SrLaC$_4$ (space group I4$_1$/amd) was studied in revTPSS, where its formation energy equals -0.17 eV/atom.
Ba$_4$InSb$_3$O$_{12}$ (space group P4/mmm) was studied in r2SCAN+rVV10, where its formation energy equals -2.39 eV/atom.
BiMgGaS$_4$ (space group P4/nnc) was studied in r2SCAN+rVV10, where its formation energy equals -0.85 eV/atom.
wurtzite-derived cadmium germanium nitride was studied in r²SCAN, where its formation energy equals -0.09 eV/atom.
Be$_6$Al$_4$Si$_8$C$_{11}$N$_4$ (space group P3m1) was studied in r2SCAN+rVV10, where its formation energy equals -0.60 eV/atom.
Gd2CuTiO6 (space group P21/m) was studied in r2SCAN+U, where its formation energy equals -3.10 eV/atom.
Sc$_2$MgB$_4$N (space group R$\bar{3}$m) was studied in r²SCAN, where its formation energy equals -0.91 eV/atom.
Within r2SCAN+U, MgNi(BO3)2 (space group R-3) is found to have a formation energy of -2.15 eV/atom.
SrW$_2$O$_6$ (space group P1) was studied in r2SCAN+U, where its formation energy equals -2.50 eV/atom.
2H-molybdenum ditelluride was studied in r2SCAN+rVV10, where its formation energy equals -0.31 eV/atom. When MoTe2 (P21/m) is measured, the formation enthalpy is -84 kJ/mol (powder, 298.15 K, quoted from O'Hare and Hope).
Within r²SCAN, CuBS$_2$ (space group R3c) is found to have a formation energy of -0.34 eV/atom.
Within r²SCAN, CaTe$_2$ (space group Pnnm) is found to have a formation energy of -1.17 eV/atom.
Within r²SCAN, Mg$_2$AuGa$_8$ (space group P4/mmm) is found to have a formation energy of -0.05 eV/atom.
Ti$_2$VB$_3$ (space group Cmcm) was studied in r²SCAN, where its formation energy equals -0.88 eV/atom.
TiCl2 (space group Cmcm) was studied in r2SCAN+U+rVV10, where its formation energy equals -1.77 eV/atom. Measurements on TiCl2 (P-3m1) find a formation enthalpy of -1.775 eV/atom (298 K).
(BF$_3$)(PF$_3$) (space group P2$_1$3) was studied in r2SCAN+rVV10, where its formation energy equals -2.73 eV/atom.